Hg$_2$MgS$_2$Se [I-4m2], (100) slab, 8.4 Å film | PW91 | ionisation energy: 5.67 eV
Ge$_2$TeSe, freestanding sheet | HSE | ionisation energy: 4.52 eV
Al$_2$O$_3$, (0001)-cut slab, about 13 Å thick | HSE06@PBE | ionisation energy: 7.91 eV
In$_2$NAs [P3m1], (11-20) slab, 7.7 Å film | PBE+D4 | ionisation energy: 4.89 eV
Zn5SeTe4 [Imm2], (100) surface, 4.2 Å film | PBE+D3 | ionisation energy: 5.36 eV
tetragonal CaPbB4C4 (100) [#97], 10.8 Å slab | HSE06@PBE | ionisation energy: 4.85 eV
GaSb, (110)-cut slab, about 11 Å thick, with As for the outermost Sb | GGA-PBEsol | ionisation energy: 4.67 eV
TiGeO$_4$ [P2$_1$/c], (001) slab, 7.4 Å film | TPSS | ionisation energy: 6.63 eV
Ba$_2$PtH$_6$ [Cmce], (110) slab, 10.9 Å film | r²SCAN | ionisation energy: 3.79 eV
zinc-blende ZnO, (110) slab, 11.3 Å film | TPSS | ionisation energy: 5.83 eV [measured: ZnO (P63mc): ionisation energy = 8 eV (approximate)]
Sn$_2$SbCl [R-3m], (11-20) slab, 4.5 Å film | WC | ionisation energy: 4.31 eV
GeSiO$_4$ [P2$_1$/c], (001) slab, 7.0 Å film | PBE0@PBE | ionisation energy: 8.91 eV
Si$_2$GeSn [P3m1], (11-20) slab, 4.1 Å film, hydrogen-capped | r²SCAN | ionisation energy: 5.62 eV
TiBrCl [P4/nmm], (101) slab, 10.8 Å film | WC | ionisation energy: 4.51 eV
HfGeO$_4$ [Cmmm], (100) slab, 16.5 Å film | HSE06@PBE | ionisation energy: 9.07 eV
diamond cubic Si [Fd-3m], (110) surface, 5.8 Å film, hydrogen-capped | rev-vdW-DF2 | ionisation energy: 5.04 eV
alpha-quartz SiO$_2$, (0001) slab, 5.4 Å film | HSE06@PBE | ionisation energy: 9.64 eV [measured: SiO2 (amorphous): ionisation energy = 9.4 eV]
WSSe, neutral sulfur-on-selenium antisite defect ($\mathrm{S_{Se}}$) in a sheet, 36-atom cell | HSEsol (remark: doubtful) | ionisation energy: 6.24 eV
NaH [Fm-3m], (001) slab, 21.5 Å film | GGA-PBE | ionisation energy: 4.18 eV
cubic K$_2$PtBr$_6$ [Fm-3m], (111) slab, 5.8 Å film | r²SCAN | ionisation energy: 6.57 eV
zinc-blende CdTe [F-43m], (110) surface, 9.4 Å film | revPBE | ionisation energy: 5.22 eV [measured: ionisation energy = 5.8 eV ((110) face)]
Zr$_4$N$_4$Cl$_3$Br, freestanding sheet | r²SCAN (remark: doubtful) | ionisation energy: 6.81 eV
Sb$_8$Se$_6$Te$_5$S, freestanding sheet | HSE (remark: doubtful) | ionisation energy: 4.80 eV
MgZnF$_4$ [Cmmm], (100) slab, 6.7 Å film | GGA-PBEsol | ionisation energy: 9.19 eV
BP [P6$_3$/mmc], freestanding sheet, 3 layers | vdW-DF-C09 | ionisation energy: 5.34 eV
Mg2ZnO3 [C2/m], (100) surface, 19.2 Å film | GGA-PBE | ionisation energy: 5.15 eV
zinc-blende SiGe [F-43m], (110) surface, 9.9 Å film, hydrogen-capped | r²SCAN | ionisation energy: 4.70 eV
La$_3$YO$_6$ [P3m1], (11-20) slab, 5.8 Å film | GGA-PBE | ionisation energy: 3.65 eV
Al$_2$PAs [P3m1], (11-20) slab, 11.8 Å film | GGA-PBE | ionisation energy: 5.55 eV
B1 KF, (001) slab, 21.2 Å film | HSE | ionisation energy: 7.56 eV [measured: KF (Fm-3m): ionisation energy = 10.44 eV (photoelectric threshold)]
PbCdSSe [R3m], (11-20) slab, 8.1 Å film | r²SCAN | ionisation energy: 5.00 eV
zinc-blende HgSe [F-43m], (110) surface, 6.6 Å film | r²SCAN+D3(BJ) | ionisation energy: 5.46 eV [measured: HgSe (F-43m): ionisation energy = 5.8 eV (photoelectric threshold)]